When ordered YSc1.5AlIn0.5N4 in Pmm2 is calculated with DFT (r2SCAN), the highest zone-center phonon frequency of the computed cell is 719.8 cm^-1.
We ran PBE+D3(BJ) on CdZnSSe in P3m1 and found that its theoretical maximum gap around the Fermi energy is 0.575 eV and its theoretical occupied-unoccupied gap is 0.575 eV. As measured, Cd0.5Zn0.5S0.5Se0.5 (wurtzite, P63mc) has a band gap of 2.45 eV (film, 300 K, optical transmission).
We ran PW91 on δ-WN(11-20) surface in P-6m2 (5.7 Å thick film) and found that its work function Φ is 4.23 eV. Measurements on WN (phase not stated) find a work function of 5 eV (capacitor top electrode material).
We ran DFT-PBEsol on the Cl_O defect in Bi2O2S in I4/mmm (1 in every 10 substituted) and found that its unit-cell edge length a is 3.925 Å, its unit cell dimension c is 12.03 Å, its mean dopant–neighbour distance over the 4 closest atoms is 2.737 Å and its relative change in volume per atom is 6.729 %.
We ran DFT (LDA) on a freestanding sheet of 2H-SnS2 (thickness of 5 layers) and found that its EA is 5.55 eV. In the lab, SnS2 (P-3m1) shows an electron affinity of 4.2 eV.
We ran DFT-PBE on Pb substituting for Li in LiOH in P4/nmm (under -1% of biaxial strain in the (001) plane, 1 in 8) (remark: doubtful: it includes the strain energy of another functional's geometry) and found that its energy of substitution is 6.66 eV.
When W3SiGe5(010) surface in Fmm2 (21.2 Å thick film) is calculated with MACE-MPA-0 (machine-learned potential), the E_surf is 1.21 J/m^2.
When SnGeSeTe in Pm is calculated with HSE06@PBE, the theoretical bandgap energy is 0.59 eV.
We ran LAK on YLuN2(110) surface in P4/mmm (7.1 Å thick film) (remark: doubtful: it includes the strain energy of another functional's geometry) and found that its E_surf is 1.05 J/m^2.
When the Sb_Cd defect in CdIn2O4 in I4_1/amd (1 in every 4 substituted) is calculated with DFT-PBEsol (remark: doubtful), the energy of substitution is 1.14 eV.
We ran DFT-PBEsol on a (111) slab of geversite (PtSb2) (3.7 Å thick film) (remark: doubtful: the cells may differ in a second way, such as a distortion that only some of them made, so their differences needn't come from the stated change) and found that its ⟨d_NN⟩ is 2.789 Å, its geometric slab thickness excluding atomic radii is 1.814 Å and its shortest interatomic distance d_min is 2.789 Å.
When RbMnSb(100) surface in P4/nmm (4.6 Å thick film) is calculated with DFT-PBEsol (remark: not the ground state), the E_surf is 0.36 J/m^2.
We ran DFT-PBEsol on the (110) surface of WSiO4 in I41md (4.3 Å film) and found that its IP is 5.73 eV.
When ScGaS3 in P3m1 is calculated with PBE+D3(BJ), the unit-cell edge length a is 3.696 Å, the unit cell dimension c is 8.895 Å, the ρ_calc is 3.327 g cm⁻³, the ⟨d_NN⟩ is 2.361 Å and the average interlayer spacing is 8.895 Å.
When Si substituting for Ga in a sheet of GaTeCl (1 in 12) is calculated with DFT (r2SCAN) (remark: doubtful), the IP is 5.35 eV.
When ZrSn2S5Se in P3m1 is calculated with DFT (LDA), the theoretical maximum gap around the Fermi energy is 0.591 eV and the theoretical occupied-unoccupied gap is 0.591 eV.